DFT results

Within DFT (PBEsol), CdAlB₄ (Immm, #71) is found to have a density of states within about 0.2 eV of the Fermi energy of 0.149 states/eV per atom, an isotropic shear modulus μ (Hill approximation) of 81.90 GPa, a Young's modulus (Voigt–Reuss–Hill average) of 212.5 GPa, a direction-averaged Drude plasma frequency of 7.445 eV, a ρ × λ (directional average) of 10.91 10⁻¹⁶ Ω m² and a Voigt-Reuss-Hill Poisson ratio ν_VRH of 0.297.
La₅AuS₈ (I4̄, #82) was studied in B1WC, where its calculated minimum vertical band gap equals 2.476 eV.
Within MACE-MPA-0+D3(BJ) (machine-learned potential), In₂BP₃ (Imm2, #44) (remark: without LO-TO splitting) is found to have a highest-frequency Γ mode without LO–TO splitting of 563 cm⁻¹.
Within r2SCAN meta-GGA, CdSn₄Se₅ (I4/m, #87) (remark: doubtful: the cell's symmetry or starting geometry may have kept it from a lower structure) is found to have a lowest zone-centre optic mode frequency (negative when imaginary) of -46.52 cm⁻¹.
Within r2SCAN meta-GGA, MoPt2-type WPt₂ (-1.5% uniaxial strain along [100]) is found to have a calculated energy gap of 0.00 eV.
Within DFT-LDA, TiCrMo (Imma, #74) (remark: doubtful: it includes the strain energy of another functional's geometry) is found to have an enthalpy of formation of 0.00 eV per atom.
MgPb₃Sn₂S₆ (P3m1, #156) was studied in r2SCAN meta-GGA, where its enthalpy of formation equals -0.73 eV per atom.
Within SevenNet-0 (machine-learned potential), CaAs₂ (Cmcm, #63) (remark: doubtful: it relaxed to a cell whose proportions differ from the given one's by over 8%) is found to have an enthalpy of formation of -0.72 eV per atom.
Within HSE06 hybrid DFT, ordered Mg₀.₅Zn₀.₅S₀.₇₅Te₀.₂₅ (Amm2, #38) is found to have a lowest zone-centre optic mode frequency (negative when imaginary) of 54.00 cm⁻¹.
NaTlSeTe (I2₁2₁2₁, #24) was studied in SevenNet-0 (machine-learned potential) (remark: doubtful: it relaxed to a cell whose proportions differ from the given one's by over 8%), where its isotropic shear modulus μ (Hill approximation) equals 6.65 GPa, its Young's modulus (Voigt–Reuss–Hill average) equals 17.83 GPa, its Voigt-Reuss-Hill Poisson ratio ν_VRH equals 0.340, its polycrystalline longitudinal elastic wave velocity v_l equals 2.401 km/s, its speed of sound (shear waves, polycrystal) equals 1.183 km/s and its Debye temperature (elastic) equals 117.7 K.
Within PET-MAD-S 1.6 (machine-learned potential), Sr₂Ag₃In (Cm, #8) (at 3 GPa) is found to have a lowest zone-centre optic mode frequency (negative when imaginary) of 67.78 cm⁻¹.
Within HSE06 hybrid DFT, CaInSnH (P3m1, #156) is found to have a calculated energy gap of 0.52 eV.
Within WC, CaGa2As2 (R-3m) is found to have an enthalpy of formation of -0.68 eV per atom.
IrSn2 (I4/mcm) (on the lattice of CoSn2) was studied in AM05, where its density of states within about 0.2 eV of the Fermi energy equals 0.315 states/eV per atom.
Within HSE06+BSE, Sc₂H₂FBr₃ (P3m1, #156) is found to have a binding energy of the lowest Q = 0 exciton of 0.700 eV, a lowest optically allowed excitonic transition energy of 3.387 eV and a RI at 589 nm (incl. excitons) of 2.411.
Within RPA@r²SCAN, NbRuPtAl (I4̄m2, #119) is found to have an enthalpy of formation of -0.66 eV per atom.
Within r²SCAN+rVV10, CuZr₃N (Pmmm, #47) is found to have an enthalpy of formation of -0.74 eV per atom.
NaMgBO₃ (P1̄, #2) was studied in r2SCAN meta-GGA, where its enthalpy of formation equals -2.59 eV per atom.
MgLu₃O (Pm3̄m, #221) was studied in WC, where its density of states within about 0.2 eV of the Fermi energy equals 0.477 states/eV per atom.
In experiments on CdGa2Se4 (I-4), the highest zone-centre phonon is 257 cm⁻¹ (single crystal, room-temperature Raman). Within DFT (PBEsol), CdGa₂Se₄ (P4̄2m, #111) (remark: without LO-TO splitting) is found to have a highest-frequency Γ mode without LO–TO splitting of 264 cm⁻¹.
ZrNbCu2Si4 (P4mm) was studied in DFT (PBEsol), where its calculated energy gap equals 0.00 eV.
Nb2CN (Pmma) was studied in HSE06 hybrid DFT (remark: doubtful: it includes the strain energy of another functional's geometry), where its enthalpy of formation equals -0.93 eV per atom.
Within HSE06 hybrid DFT, Nb2AlC (Cm) is found to have a volume per atom of 14.4 Å³/atom.
PtPbF₆ (R3̄, #148) was studied in HSE06 hybrid DFT, where its electron effective mass equals 0.86 mₑ.
SrIr5 (P6/mmm) was studied in HSE12, where its volume per atom equals 17.5 Å³/atom.
Within DFT (PBEsol), ordered Mg₀.₅Zn₀.₅S₀.₇₅Se₀.₂₅ (R3m, #160) is found to have a volume per atom of 21.6 Å³/atom.
3R-MoS₂ (at 4 GPa) was studied in optPBE-vdW, where its calculated minimum vertical band gap equals 1.722 eV.
ordered Cd₀.₂₅Hg₀.₇₅F₂ (Pm, #6) was studied in DFT (PBEsol) (remark: doubtful: two programs disagree under PBEsol), where its calculated energy gap equals 1.05 eV.
Ba2SrLa3Ca6 (I4mm) (+1.5% biaxial strain in the (110) plane) was studied in r2SCAN meta-GGA, where its unit-cell parameter a equals 6.205 Å, its unit-cell parameter c equals 29.14 Å, its mass density equals 3.019 g/cm³, its average nearest-neighbor distance equals 3.855 Å, its shortest Ca–neighbor distance in the first coordination shell equals 3.715 Å and its maximum distance from Ca to its first-shell neighbors equals 4.631 Å.
AgSbSn (Pmc2₁, #26) was studied in HISS, where its calculated energy gap equals 0.00 eV.
Within HISS, KAg2 (Imma) is found to have a calculated energy gap of 0.00 eV.
Ti₃Zn₂Si (P4/mmm, #123) was studied in PET-OMat-S (machine-learned potential), where its isotropic shear modulus μ (Hill approximation) equals 45.19 GPa, its Young's modulus (Voigt–Reuss–Hill average) equals 119.7 GPa, its elastic modulus C11 equals 161.3 GPa, its elastic modulus C12 equals 80.80 GPa, its elastic modulus C13 equals 93.92 GPa and its elastic modulus C33 equals 165.0 GPa.